Formula	Space group	System	experiment	Method	Remark	Result
Ti3PtSi4	Pm, monoclinic	V_Ti^{0} defect (site 2 of 3), 32-atom supercell	-	vdW-DF2	-	mean density of states in a window of roughly ±0.4 eV centred on EF 0.592 states/eV per atom
HfMoN2	P-6m2, hexagonal	-	-	HSE06	-	mean density of states in a window of roughly ±0.4 eV centred on EF 0.331 states/eV per atom
Pt6Pd2Cu	P-6m2	Ir substituting for Pt (next to 3 Pd and 9 Pt), 16.7% Ir	-	MN12-SX	-	mean density of states in a window of roughly ±0.4 eV centred on EF 0.711 states/eV per atom
CaYPd6	P4/mmm, tetragonal	V_Y^{0} defect, 32-atom supercell	-	r2SCAN+SOC	-	mean density of states in a window of roughly ±0.4 eV centred on EF 0.737 states/eV per atom
Ni2Al9	P21/c	-	-	HSE06	-	mean density of states in a window of roughly ±0.4 eV centred on EF 0.279 states/eV per atom
CaPt6B2	P-31m, trigonal	Ca_i^{0} defect, 27-atom supercell	-	rMS-RPBEl	-	mean density of states in a window of roughly ±0.4 eV centred on EF 0.300 states/eV per atom
CaScCu2Ge2	P-3m1	-	-	HSE06	-	mean density of states in a window of roughly ±0.4 eV centred on EF 0.294 states/eV per atom
CaMn2Bi2	P2_1/m, monoclinic	-	CaMn2Bi2 (trigonal CaAl2Si2-type, P-3m1): ordered moment = 3.85 μB (for Mn, neutron diffraction)	HSE06	not the ground state	mean density of states in a window of roughly ±0.4 eV centred on EF 0.206 states/eV per atom; spin polarisation near the Fermi level -35.80 %; largest local spin magnetic moment μ_spin 4.715 μB